Calculated properties

Q: What does GGA-PBEsol give for Ti3Co2Ga3 in P-62m?
A: The volume is 13.9 Å³ per atom.

Task: estimate the HSE06+D3 result for SiI3 in R-3.
Answer: volume 45.7 Å³ per atom
Experiment gives SiI3 (R-3) a volume of 40.90 Å³/atom (173 K, diffraction).

Q: What does vdW-DF-cx give for Ta3NbN5 in Cm (remark: doubtful: it includes the strain energy of another functional's geometry)?
A: The formation energy is -1.55 eV per atom.

Task: estimate the PBEsol+DMFT result for BaMoSe3 in Pm-3m.
Answer: calculated band gap 0.00 eV

Q: What does LAK give for AgZn5 in P-62m (remark: doubtful: it includes the strain energy of another functional's geometry)?
A: The formation energy is 0.02 eV per atom.

Task: estimate the PET-OMat-S (machine-learned potential) result for Cd7SSe5Te in R3m.
Answer: formation energy -0.45 eV per atom

Task: estimate the LDA+U result for SrCa4Mg in P4/mmm.
Answer: density of states within about 0.2 eV of the Fermi level 1.159 states/eV per atom

Task: estimate the LAK result for Ga4Al3Sb2As5 in Imm2 (remark: doubtful: it includes the strain energy of another functional's geometry).
Answer: formation energy -0.42 eV per atom

Task: estimate the MACE-MPA-0 (machine-learned potential) result for Ir3NiGe4 in Pm.
Answer: volume 15.4 Å³ per atom

Q: What does TASK give for SrPtP6 in C2/m?
A: The calculated band gap is 0.85 eV.

Task: estimate the HSE06 hybrid DFT result for YTiMoIr2 in I-4m2.
Answer: volume 19.0 Å³ per atom

Task: estimate the GGA-PBEsol result for potassium hydrogen fluoride (KHF2) in P63/mmc (in the unit cell of TlHF2).
Answer: shear modulus (Hill average) 6.73 GPa, Young's modulus (Hill average) 16.75 GPa, elastic constant C11 18.77 GPa, elastic constant C12 4.92 GPa and elastic constant C13 5.29 GPa

Task: estimate the GGA-PBEsol result for La2Pd3CuSi4 in P-4m2.
Answer: volume 17.7 Å³ per atom

Q: What does B1WC give for Li2MgSiS4 in I-4 (biaxially strained by -1% in the (001) plane)?
A: The calculated smallest direct gap is 4.695 eV.

Task: estimate the HSE06 hybrid DFT result for ScCuS2O8 in C2/m.
Answer: calculated smallest direct gap 4.240 eV and median energy of the optical transitions 13.07 eV

Q: What does HSE06 hybrid DFT give for Au6In5Bi in R32 (+4.5% [1-100] uniaxial strain, lateral dimensions fixed)?
A: The density of states within about 0.4 eV of the Fermi level is 0.333 states/eV per atom, the energy relative to the unstrained cell is 13.21 meV/atom and the uniaxial stress, positive in tension is 4.014 GPa.

Task: estimate the SCAN+rVV10 result for GaScN2 in P-3m1.
Answer: calculated band gap 2.30 eV

Task: estimate the PET-OMat-S (machine-learned potential) result for Co2CuAl4 in I4/mmm (remark: without LO-TO splitting).
Answer: highest zone-center phonon 296 cm⁻¹

Q: What does r2SCAN meta-GGA give for sodium metathioantimonite (NaSbS2) in C2/m (biaxially strained by -1.5% in the (001) plane)?
A: The longest distance from Sb to its first shell of neighbours is 2.822 Å and the strain normal to the (001) plane is 0.884 %.

Q: What does PBEsol+DMFT give for Mn3Co4Al in Cmmm?
A: The largest lasting moment of a d shell in the paramagnet is 3.154 μB and the largest instantaneous moment of a d shell is 3.398 μB.

Q: What does r2SCAN meta-GGA give for BiSbSe3 in Pm?
A: The calculated band gap is 0.64 eV.

Task: estimate the r2SCAN meta-GGA result for Sc4SiGe3 in Cm.
Answer: elastic Debye temperature 470.1 K

Q: What does GGA-PBEsol give for YIrAl in P-62m?
A: The volume is 18.7 Å³ per atom.

Q: What does BEEF-vdW give for ScU3Cu8Si8 in I4mm?
A: The density of states within about 0.4 eV of the Fermi level is 0.943 states/eV per atom, the spin polarisation near the Fermi level is 61.98 % and the largest spin moment on one atom is 2.150 μB.